Q: What does AM05 give for potassium hexafluoroniobate(V) (Fm-3m, No. 225)?
A: The volume is 24.0 Å^3/atom.
As measured, KNbF6 (P-4c2) has a volume of 16.85 Å³/atom (diffraction).

Task: estimate the r²SCAN result for Ca4PSbO (I4mm, No. 107).
Answer: volume 24.0 Å^3/atom

Q: What does r²SCAN give for Cd6HgSe3Te4 (R3m, No. 160)?
A: The volume is 32.5 Å^3/atom.

Q: What does HSE give for RbAlS2 (rubidium aluminum sulfide) (Ama2, No. 40)?
A: The volume is 32.5 Å^3/atom.

Q: What does MACE-MPA-0 (machine-learned potential) give for Ta2CoAl3 intermetallic (R-3m, No. 166) (pressure: 5 GPa)?
A: The volume is 14.4 Å^3/atom.

Task: estimate the HSE result for MgFePt2 intermetallic (P4/mmm, No. 123) ((001) biaxial strain, ε = +0.5%).
Answer: volume 15.0 Å^3/atom

Q: What does r²SCAN give for Lu2PtAl3 intermetallic (R-3m, No. 166)?
A: The volume is 18.3 Å^3/atom.

Q: What does HISS give for BiMoN3 (bismuth molybdenum nitride) (Cmcm, No. 63)?
A: The volume is 14.4 Å^3/atom.